DFT results

cubic strontium titanate (Pm-3m) by GGA-PBE -> Poisson's ratio (Hill average) 0.236, longitudinal speed of sound in a polycrystal 7.950 km/s, transverse speed of sound in a polycrystal 4.674 km/s, elastic Debye temperature 669.1 K; vs expt.: Poisson's ratio 0.226 (perovskite, 298 K, Hill average of single-crystal elastic constants, ultrasonic pulse), longitudinal speed of sound 8.03 km/s (perovskite structure, polycrystal), transverse speed of sound 4.778 km/s (perovskite, cubic, 298 K, Hill average of single-crystal constants, ultrasonic pulse), Debye temperature 515 K (from heat capacity below 9 K, on a single crystal)
ordered PtSe₁.₇₅Te₀.₂₅ (Cm) by optB88-vdW (remark: doubtful: it relaxed to a cell whose proportions differ from the given one's by over 8%) -> volume 23 Å³/atom
rock-salt LuTe (Fm-3m) by PET-OMat-S (machine-learned potential) -> formation energy -1.1 eV/atom
HfMoN₂ (P-6m2) by revPBE (remark: doubtful) -> mean Fermi velocity 2.719 10⁵ m/s
cesium bismuthide (Fm-3m) by GGA-PBE -> Poisson's ratio (Hill average) 0.298
BiSb₃Se₄Te₂, ultrathin sheet, +1.6% in-plane biaxial strain by HSE06@PBE -> calculated smallest direct gap 1.483 eV
CuMnV2Te7 (C2) by GGA-PBEsol -> volume 27 Å³/atom
norsethite BaC₂MgO₆ (R-3m), relaxed from R-3m by DFT-LDA -> volume 12 Å³/atom; vs expt.: volume 12.21 Å³/atom (diffraction)
InGa2N3 (I-4m2), +1% biaxial strain in the (001) plane by GGA-PBEsol -> lowest optical phonon at the zone centre (negative if imaginary) 123.9 cm⁻¹
ordered Hg₀.₅Zn₀.₅Br₂, ultrathin sheet, cell parameters taken from HgZnCl₄ by HSE -> ionization energy 7.4 eV
ordered Hf₀.₅Zr₀.₅ (P-6m2) by WC -> volume 22 Å³/atom
As₂CrCsO₇ (P-1) by r²SCAN -> largest spin moment on one atom 2.860 μB
lithium chromate (Cmcm) by HSEsol -> calculated band gap 3.7 eV
CdMg3S2Se2 (P3m1) by GGA-PBE -> density 3.301 g/cm³, mean distance to the nearest neighbour 2.516 Å, lattice constant a 4.175 Å, lattice constant c 13.58 Å, mean distance from the Mg site to its 4 nearest neighbours 2.542 Å
C₂O₆Ti (C222) by GGA-PBEsol (remark: without LO-TO splitting) -> highest zone-center phonon frequency 1228 cm-1
NbO₆RuSr₂ (I4/m) by SCAN -> net magnetic moment 0.1 μB/atom